DFT results

formula & symmetry & case & observed & method & remark & result \\
\hline
dehydroxylated pyrophyllite (Al2Si4O11) & - & -1.5% strain applied along the [010] axis & unstrained Al2Si4O11 (P-1): volume = 13.06 Å³/atom (diffraction) & HSE06+D3(BJ) & - & V/N 12.6 Å³/atom \\
GeSn6C & P3m1 & -1.2% biaxial strain in the (0001) plane & - & r²SCAN & - & mean density of states in a window of roughly ±0.2 eV centred on E_F 0.310 states/eV per atom; total energy per atom referenced to zero strain 2.599 meV/atom; average of the two in-plane principal stresses (tension taken as positive) -1.256 GPa \\
rutile-type ruthenium dioxide & - & -2.25% isotropic strain within the (001) plane & - & HSE & - & mean density of states in a window of roughly ±0.2 eV centred on E_F 0.169 states/eV per atom; total energy per atom referenced to zero strain 16.81 meV/atom; average of the two in-plane principal stresses (tension taken as positive) -12.11 GPa \\
triclinic AlPS3Se & #1 & - & - & GGA-PBEsol & - & average electron effective mass 0.68 m_e \\
triclinic InTlSr2Br2Cl4 & #1 & - & - & MACE-MPA-0 (machine-learned potential) & - & formation energy from the elements -1.89 eV atom⁻¹ \\
orthorhombic GaAl3N2As2 & #38 & - & - & PET-OMAD-S (machine-learned potential) & - & V/N 15.9 Å³/atom \\
Y2GeMoO8 & I-4 & - & - & MACE-MPA-0 (machine-learned potential) & doubtful: the cell is unstable against strain in DFT & elastic stiffness constant C11 241.7 GPa; elastic stiffness constant C12 137.6 GPa; elastic stiffness constant C13 90.99 GPa; elastic stiffness constant C33 214.4 GPa; elastic stiffness constant C44 37.70 GPa \\
Cd3S2Se & Cmc21 & - & - & r²SCAN & - & calculated band-gap energy 1.45 eV \\